Experiment gives unstrained HfN (Fm-3m) a volume of 11.53 Å³/atom (diffraction). B1 HfN (+1.2% [111] uniaxial strain) was studied in HISS+SOC, where its volume equals 11.5 Å³ per atom.
Within DFT (r2SCAN), TaVSi2SbP in P4mm is found to have a volume of 15.8 Å³ per atom.
Within DFT (r2SCAN), SrSnSe2 in R-3m is found to have a volume of 29.6 Å³ per atom.
Within hybrid DFT (HSE06), cubic intermetallic ScCdNi4 in #216 is found to have a volume of 13.3 Å³ per atom.